DFT (LDA) run on rock-salt magnesia finished: longitudinal sound speed in the polycrystalline material = 9.777 km/s, polycrystalline transverse sound velocity = 6.065 km/s, Debye temperature from elastic wave velocities = 956.6 K [measured: longitudinal speed of sound 9.32 km/s (293 K), transverse speed of sound 5.963 km/s (polycrystal, 308 K, ultrasonic interferometry), Debye temperature 950 K (from elastic constants, approximate value)]
MACE-MPA-0 (machine-learned potential) run on FeAu7 intermetallic [#225] (remark: not the ground state) finished: longitudinal sound speed in the polycrystalline material = 2.987 km/s, polycrystalline transverse sound velocity = 1.085 km/s, Debye temperature from elastic wave velocities = 141.0 K
DFT-PBEsol run on Nb3V2Zn [Cmmm] finished: longitudinal sound speed in the polycrystalline material = 5.445 km/s, polycrystalline transverse sound velocity = 2.348 km/s, Debye temperature from elastic wave velocities = 317.7 K
DFT-PBEsol run on ordered V3Mo1.5W0.5 [#38] finished: longitudinal sound speed in the polycrystalline material = 5.704 km/s, polycrystalline transverse sound velocity = 2.365 km/s, Debye temperature from elastic wave velocities = 331.9 K